α-GeSe (Pnma), sheet, 2 layers | rev-vdW-DF2 | valence band maximum below the vacuum level: 4.70 eV; vs observed: GeSe (orthorhombic layered, Pnma): ionisation energy = 5.48 eV (XPS)
TaMo2 intermetallic (Fmmm, No. 69), (100) surface plane, thickness t = 9.5 Å | optB86b-vdW | calculated bandgap: 0.00 eV
gold gallium telluride AuGaTe2 (P3m1, No. 156), (11-20) surface plane, thickness t = 4.4 Å | LDA | electron affinity (EA): 4.14 eV
BeCo intermetallic (Pm-3m, No. 221), (110) surface plane, thickness t = 5.5 Å | PBEsol (remark: doubtful: it includes the strain energy of another functional's geometry) | surface energy: 3.49 J m-2
Sc2Ti2O7 (C2/m), Mg substituting for Sc, 25% Mg | PBEsol | net μ_spin per cell: 1 μB | largest on-site spin moment: 0.091 μB
zinc-blende indium(III) antimonide(110) slab, thickness t = 11.6 Å | PBE | electron affinity (EA): 3.87 eV; vs observed: electron affinity = 4.59 eV (single crystal, (110) face, photoelectric threshold minus gap)
AlB2-type hafnium diboride (P6/mmm, No. 191) | revPBE | N(E) within ~0.4 eV of EF: 0.091 states/eV per atom
GeO4Si(100) slab (Cmmm, No. 65), thickness t = 15.2 Å | WC (remark: doubtful: it includes the strain energy of another functional's geometry) | surface energy: 1.47 J m-2
cesium rubidium potassium bromide CsRb3K2Br6 (Cmmm, No. 65) | SevenNet-l3i5 (machine-learned potential) | transverse acoustic velocity vT in polycrystalline form: 1.238 km/s | Debye temperature from elastic constants: 124.2 K
Fe2Co (Fmmm), (100) surface, 7.0 Å film | PBEsol | N(E) within ~0.2 eV of EF: 1.003 states/eV per atom | spin polarization around the Fermi energy: -65.11 % | largest on-site spin moment: 2.914 μB
Pt2S2SeTe (Pm, No. 6), point defect Se_i^0, 24-atom simulation cell | PBE+D3(BJ) (remark: doubtful: the k-mesh, or the interpolation on it, may be too coarse) | N(E) within ~0.4 eV of EF: 0.289 states/eV per atom
Ba2SrHfTi2O9 (Cmmm) | LDA (remark: doubtful: it includes the strain energy of another functional's geometry) | E_f: -3.54 eV per atom
CuGaAl intermetallic (F-43m, No. 216), (110) surface plane, thickness t = 10.1 Å | LDA (remark: doubtful: it includes the strain energy of another functional's geometry) | surface energy: 1.34 J m-2
tantalum sulfide Ta2S5 (C2/m, No. 12) | PBE+D3(BJ) | lattice parameter along the a axis: 15.32 Å | cell parameter along the b axis: 3.391 Å | length of lattice vector c: 5.646 Å | volumetric mass density: 6.151 g/cm3 | average nearest-neighbor distance ⟨dNN⟩: 2.405 Å | ∠(a, c) of the conventional cell: 106.0 deg
GeN4SiSn (P21/m, No. 11), point defect V_Ge^0, 28-atom supercell, referenced to the pure elements | LDA | ΔEf: 10.01 eV
MgSc2Se4 (magnesium scandium selenide) (I41/amd, No. 141) | LDA | calculated maximum bandgap in the neighbourhood of the Fermi energy: 0.838 eV | calculated energy gap between occupied and unoccupied states: 0.838 eV; vs observed: MgSc2Se4 (Fd-3m): optical gap = 2.3 eV (a weak edge, below a stronger one near 2.8 eV, at 295 K, from a Tauc plot of absorption, on a powder)